Computed values

orthorhombic La3Al2 in Immm, no. 71 by PET-OMat-S (machine-learned potential) (remark: without LO-TO splitting) -> highest-frequency Γ mode without LO–TO splitting 292 cm⁻¹
MgZnHg4Se4Te2 in Cm, at 4 GPa by r2SCAN (remark: without LO-TO splitting) -> highest-frequency Γ mode without LO–TO splitting 305 cm⁻¹
cubic Mg2Si, -1% equibiaxial strain in (001) by PBEsol (remark: without LO-TO splitting) -> highest-frequency Γ mode without LO–TO splitting 291 cm⁻¹; vs measured: unstrained Mg2Si (Fm-3m): highest zone-centre phonon = 267 cm⁻¹ (at 300 K)
rhombohedral Cd4Zn3S6Se in R3m, no. 160, +1% equibiaxial strain in (0001) by HSE06 (remark: without LO-TO splitting) -> highest-frequency Γ mode without LO–TO splitting 328 cm⁻¹
TiSn3C4 in P3m1 by PBEsol (remark: without LO-TO splitting) -> highest-frequency Γ mode without LO–TO splitting 716 cm⁻¹
tetragonal BePb3S4 in I-42m, no. 121 by PBEsol (remark: without LO-TO splitting) -> highest-frequency Γ mode without LO–TO splitting 430 cm⁻¹
trigonal BaMgZn2Ga2 in P-3m1, no. 164 by PBEsol (remark: without LO-TO splitting) -> highest-frequency Γ mode without LO–TO splitting 213 cm⁻¹
Ru3Al2Si in P4/mmm by r2SCAN (remark: without LO-TO splitting) -> highest-frequency Γ mode without LO–TO splitting 370 cm⁻¹
MgFePt2 in P4/mmm, +1% biaxial strain in the (001) plane by SevenNet-l3i5 (machine-learned potential) (remark: doubtful: it relaxed to a cell whose proportions differ from the given one's by over 8%; without LO-TO splitting) -> highest-frequency Γ mode without LO–TO splitting 337 cm⁻¹
Mg2GeSiP4 in I-4 by PBEsol (remark: without LO-TO splitting) -> highest-frequency Γ mode without LO–TO splitting 469 cm⁻¹
NiAs-type IrSb, +3.6% uniaxial deformation along [1-100] by LDA (remark: without LO-TO splitting) -> highest-frequency Γ mode without LO–TO splitting 184 cm⁻¹
B2 FeV, -2% equibiaxial strain in (001) by LDA (remark: without LO-TO splitting) -> highest-frequency Γ mode without LO–TO splitting 201 cm⁻¹
trigonal MgZn2Se3 in P3m1, no. 156 by r2SCAN (remark: without LO-TO splitting) -> highest-frequency Γ mode without LO–TO splitting 313 cm⁻¹
wurtzite GaP in P63mc, at 2 GPa by r2SCAN+D4 (remark: without LO-TO splitting) -> highest-frequency Γ mode without LO–TO splitting 391 cm⁻¹; vs measured: GaP (zincblende, F-43m) at ambient pressure: highest zone-centre phonon = 365 cm⁻¹ (quoted experimental phonon frequency)
tetragonal CeSnO4 in P4/mmm, no. 123, -1.5% equibiaxial strain in (001) by HSE06 (remark: without LO-TO splitting) -> highest-frequency Γ mode without LO–TO splitting 653 cm⁻¹
Cu2InGaTe4 in I-4, +2.25% biaxial strain in the (110) plane, other dimensions held by r2SCAN (remark: without LO-TO splitting) -> highest-frequency Γ mode without LO–TO splitting 184 cm⁻¹